Calculated properties

Within r2SCAN, Ge3Si3N8 [R3] is found to have a computed widest band gap in the vicinity of the Fermi level of 3.792 eV and a computed highest occupied to lowest unoccupied eigenvalue gap of 3.792 eV. A sheet of Sb2Te3 [R-3m] (2 layers) was studied in HSE06, where its ionization potential (IP) equals 4.83 eV. The Cu<sub>Pt</sub> defect (next to 4 Ni, 4 Pd and 4 Pt) in tetragonal PdCoPt<sub>3</sub>Ni<sub>3</sub> [P-4m2] (Cu doping level: 16.7%) was studied in PW91, where its DOS within ~0.4 eV of E<sub>F</sub> equals 1.217 states/eV per atom, its spin polarisation of the electronic states near the Fermi level equals -50.11 %, its total spin moment per cell equals 9.774 μ_B and its highest spin moment of any atom equals 1.888 μ_B. When undoped CuCrO2 (R-3m) is measured, the band gap is 3.2 eV. Within HSE06, the Cr<sub>Cu</sub>[0] defect in monoclinic CuCrO<sub>2</sub> [C2/m] (calculated in a cell of 32 atoms) is found to have a computed widest band gap in the vicinity of the Fermi level of 1.736 eV, a computed highest occupied to lowest unoccupied eigenvalue gap of 1.736 eV, a total spin moment per cell of 5 μ_B and a highest spin moment of any atom of 4.059 μ_B. Within PBE, Bi substituting for Sn in HfSnS4 [P-3m1] (1 in 4) (remark: doubtful: it includes the strain energy of another functional's geometry) is found to have a ΔE<sub>sub</sub> of 1.20 eV. Within PET-MAD-S 1.6 (machine-learned potential), a (110) slab of B1 AlN (film thickness 10.0 Å) is found to have a surface energy γ of 3.44 J m-2. Al3BP4 [P-43m] was studied in r2SCAN, where its static k value equals 10.1. Within PBEsol, ZrTiSi4 [F222] is found to have a DOS within ~0.4 eV of E<sub>F</sub> of 0.358 states/eV per atom. Within PET-OMAD-S (machine-learned potential), cubic ordered SnAs<sub>0.25</sub>P<sub>0.75</sub> [Pm-3m] is found to have a bulk modulus B of 76 GPa. Within SCAN, a (111) slab of cubic Au<sub>3</sub>Cu [Pm-3m] (film thickness 4.6 Å) (remark: doubtful: it includes the strain energy of another functional's geometry) is found to have a surface energy γ of 0.91 J m-2. Within LDA, a 2D sheet of monoclinic BaPbSn<sub>2</sub>F<sub>8</sub> [C2/m] (1-layer) is found to have a computed band-gap energy of 4.35 eV. Within revPBE, orthorhombic CoPt<sub>2</sub>Cu [Pmmm] is found to have a net spin moment of 0.65 μB per atom. Within PBEsol, a (11-20) slab of trigonal ordered In<sub>0.5</sub>Ga<sub>0.5</sub>P<sub>0.5</sub>Sb<sub>0.5</sub> [P3m1] (film thickness 6.3 Å) is found to have an ionization potential (IP) of 4.91 eV. Within PBEsol, a (001) slab of monoclinic Al<sub>4</sub>SiO<sub>8</sub> [C2/m] (film thickness 22.1 Å) is found to have a nearest-neighbor distance averaged over all atoms of 1.776 Å, an extent of the slab's atomic coordinates along the surface normal of 21.55 Å and a closest atom–atom distance of 1.731 Å. rhombohedral GeSb<sub>2</sub>SeTe<sub>3</sub> [R3m] was studied in LDA (remark: doubtful: the gap is so narrow that the bands may be inverted), where its electron band mass equals 0.11 m_0. In experiments on bulk MgSiAs2 (I-42d), the band gap is 1.83 eV. The (110) surface of chalcopyrite MgSiAs2 [I-42d] (4.2 Å film) was studied in PBEsol+D3(BJ), where its computed E<sub>g</sub>^dir equals 1.245 eV. The (100) surface of B3N2P [Imm2] (8.3 Å film) was studied in LDA, where its ionization potential (IP) equals 6.16 eV. A (11-20) film of InBP2 (about 7 Å thick (on the ordered crystal's own axes)) was studied in LDA, where its computed E<sub>g</sub>^dir equals 0.929 eV. A (10-10) slab of hexagonal TiPdGe [P-62m] (film thickness 13.2 Å) was studied in PBE, where its workfunction equals 4.29 eV. A sheet of 2H-WSSe [P63mc] (4 layers) was studied in r²SCAN+D3(BJ), where its nearest-neighbor distance averaged over all atoms equals 2.450 Å, its thickness t measured between outermost atomic centres equals 22.36 Å and its average interlayer spacing equals 6.377 Å. Experimentally, HgS (F-43m) has an optical gap of 0.54 eV (film, absorption edge from transmission and reflection). The S<sub>i</sub>[0] defect in metacinnabar (HgS) (calculated in a cell of 32 atoms) was studied in HSE06+D3(BJ), where its computed widest band gap in the vicinity of the Fermi level equals 0.504 eV, its computed highest occupied to lowest unoccupied eigenvalue gap equals 0.504 eV, its total spin moment per cell equals 0.002 μ_B and its highest spin moment of any atom equals 0.000 μ_B. The Bi<sub>Mo</sub> defect (next to 6 Te) in trigonal ordered MoSe<sub>0.5</sub>Te<sub>1.5</sub> [P3m1] (1-in-8 doping, with -2.25% equibiaxial strain parallel to (0001)) was studied in LDA (remark: doubtful), where its total spin moment per cell equals 0.139 μ_B and its highest spin moment of any atom equals 0.029 μ_B. A 2D sheet of BiSbSeTe<sub>2</sub> was studied in rVV10 (remark: doubtful: it includes the strain energy of another functional's geometry), where its enthalpy of formation equals -0.11 eV atom⁻¹. Within PBE, the In<sub>Ti</sub> defect (site 2 of 2) in monoclinic TiSiO<sub>4</sub> [P2] (1/6 substitution) is found to have a cell length a of 5.981 Å, a b-axis length of 5.454 Å, a unit-cell parameter c of 9.585 Å, an average distance from the dopant site to its 4 nearest neighbors of 2.031 Å and a volume change per atom of 4.125 %.